Simulation summary

Crystal  Symmetry  Case  Functional  Result  expt.
Zr6Ti7B16  R-3m  -  DFT (r2SCAN)  calculated energy band gap 0.00 eV  -
Bi2 Li8 O7  C2/m, #12  -  hybrid DFT (HSE06)  calculated energy band gap 3.97 eV  -
As7 Co4 Cs3 Mn4  P4/mmm, #123  -  DFT (r2SCAN)  maximum magnetic moment on an individual atom 3.85 μ_B; magnetization 0.05 T; absolute DOS spin polarization at E_F 10 %; energy of the lowest non-ferromagnetic order relative to the ferromagnetic state -416 meV per magnetic atom  -
K1 Na2 Sb1  Fm-3m, #225  -  hybrid DFT (HSE06)  calculated minimum direct energy gap 1.50 eV  band gap = 1.0 eV (cubic, AlCu2Mn type, p-type)
ordered CoAs1.5P1.5  R-3, #148  -  DFT (r2SCAN)  total magnetic moment per atom 0.00 μ_B/atom  -
Ni1 O6 Pa2  P42/mnm, #136  -  r2SCAN+U  cell volume per atom 14.0 Å³/atom  -
Ag2 Ba1 C4 N4  I4/mmm, #139  compare: mixture  PBE against the same mixture  energy above the competing phase assemblage with the Perdew-Burke-Ernzerhof functional 301 meV per atom  -
Cl3 O1 Re1  C2/m, #12  -  a learned potential, harmonic, on a structure that the potential relaxed and DFT didn't  minimum optical mode frequency at Γ from a machine-learning force field (MLFF, imaginary modes negative) 51 cm⁻¹; MLIP highest zone-center phonon frequency without the non-analytical correction 695 cm⁻¹; lowest cell-doubling zone-boundary phonon frequency (MLIP, imaginary modes shown as negative) 18 cm⁻¹; wavenumber of the largest imaginary mode from a machine-learned force field (written as negative, 0 if absent) 0 cm⁻¹; highest phonon wavenumber calculated with a machine-learning force field 718 cm⁻¹; average phonon frequency from a machine-learning interatomic potential 245 cm⁻¹  -
Cs2CoF6  Fm-3m  -  DFT (r2SCAN)  crystallographic density D_x 4.13 g/cm3; energy of cohesion 3.84 eV per atom  -
HgCdAsI2  P21/c  -  r2SCAN+rVV10  total magnetic moment per atom 0.00 μ_B/atom  -
Na1 O6 Ti2 V1  C2/m, #12  -  r2SCAN+U  total magnetic moment per atom 0.00 μ_B/atom  -
Ca2ThBr6  P3m1  -  hybrid DFT (HSE06)  calculated minimum direct energy gap 1.30 eV  -
CoH  Fm-3m  -  DFT (r2SCAN)  rigidity modulus 89 GPa; elastic modulus (E) 226 GPa  -
La5As3Te  P63/mcm  -  DFT (r2SCAN)  maximum magnetic moment on an individual atom 0.37 μ_B; magnetization 0.11 T; absolute DOS spin polarization at E_F 32 %; energy of the lowest non-ferromagnetic order relative to the ferromagnetic state 25 meV per magnetic atom  -
Ge3 Te8 Tl4  C2, #5  -  r2SCAN+rVV10  cell volume per atom 32.6 Å³/atom  -
Tl2Zn2Pt3S6  R-3m  -  r2SCAN+rVV10  total magnetic moment per atom 0.00 μ_B/atom  -
Ba3 Ni2 O12 Tc2  P-4m2, #115  -  r2SCAN+U  total magnetic moment per atom 0.00 μ_B/atom  -
I1 Nd1 Te1  Pmmn, #59  -  DFT (PBE)  crystallographic density D_x 4.66 g/cm3  -
Br2 Hg1  Cmc21, #36  -  r2SCAN+D4  total magnetic moment per atom 0.00 μ_B/atom  -
ordered BeI1.5Cl0.5  C2, #5  -  r2SCAN+rVV10  formation enthalpy -0.88 eV per atom  -
Tl3Be2Br11  P321  -  r2SCAN+rVV10  cell volume per atom 28.8 Å³/atom  -
Na1 Pt1 Si3  I4mm, #107  -  DFT (r2SCAN)  crystallographic density D_x 5.85 g/cm3; energy above the convex hull of competing phases 63 meV per atom; energy of cohesion 4.47 eV per atom; DOS at E_F 0.39 per eV per atom  -
CsAu  P213  -  DFT (r2SCAN)  cell volume per atom 40.8 Å³/atom  CsAu (Pm-3m): volume = 38.60 Å³/atom (293 K, diffraction)
As1 Mg1 Rb1  P4/nmm, #129  -  r2SCAN+rVV10  cell volume per atom 28.1 Å³/atom  -